{"formula": "CsRb₃Sr₄Sb₄", "sg": "#107", "xc": "PET-OMAD-S (machine-learned potential)", "volume [Å³/atom]": 44.7}
{"formula": "Cs₂IrCl₄I₂", "sg": "#139", "xc": "DFT (r2SCAN)", "volume [Å³/atom]": 33.4}
{"formula": "Zn₂Sn₂SiGeO₁₀", "sg": "#5", "xc": "DFT (PBEsol)", "volume [Å³/atom]": 12.8}
{"formula": "orthorhombic perovskite MgTiO₃", "sg": "#62", "lab value": "MgTiO3 (R-3): volume = 10.25 Å³/atom (diffraction)", "xc": "DFT (PBEsol)", "volume [Å³/atom]": 9.8}
{"formula": "Mg₂CdZn₂S₅", "sg": "#119", "xc": "DFT (PBEsol)", "volume [Å³/atom]": 21.6}
{"formula": "B2 RuAl", "lab value": "volume = 13.39 Å³/atom (diffraction)", "xc": "DFT (LDA)", "volume [Å³/atom]": 12.9}
{"formula": "ordered Cd₀.₅Hg₀.₅S", "sg": "#115", "xc": "hybrid DFT (HSE06)", "volume [Å³/atom]": 25.7}
{"formula": "BeCd₂SeTe₂", "sg": "#44", "xc": "PET-OMat-S (machine-learned potential)", "volume [Å³/atom]": 29.2}
{"formula": "TiSi", "sg": "Cmcm", "xc": "DFT (PBEsol)", "volume [Å³/atom]": 14.5}
{"formula": "TiTa2Se4", "sg": "C2/m", "xc": "DFT (PBEsol)", "volume [Å³/atom]": 19.1}
{"formula": "Zr2PdGa", "sg": "P4/mmm", "xc": "PET-OMat-S (machine-learned potential)", "volume [Å³/atom]": 18.6}
{"formula": "BaMnF₄", "sg": "#36", "lab value": "volume = 16.13 Å³/atom (296 K, diffraction)", "xc": "hybrid DFT (HSE06)", "remark": "not the ground state", "volume [Å³/atom]": 16.2}
{"formula": "Ta4SnC2As", "sg": "P-6m2", "xc": "PET-MAD-S 1.6 (machine-learned potential)", "volume [Å³/atom]": 15.0}
{"formula": "TaPd₂", "sg": "#71", "lab value": "volume = 15.36 Å³/atom (diffraction)", "xc": "DFT (PBEsol)", "volume [Å³/atom]": 15.3}
{"formula": "ordered Rb₀.₅Li₀.₅Cl", "sg": "#63", "xc": "PET-OMat-S+D3(BJ) (machine-learned potential)", "volume [Å³/atom]": 26.2}
{"formula": "Sn₅S₆", "sg": "#12", "xc": "DFT (r2SCAN)", "volume [Å³/atom]": 26.8}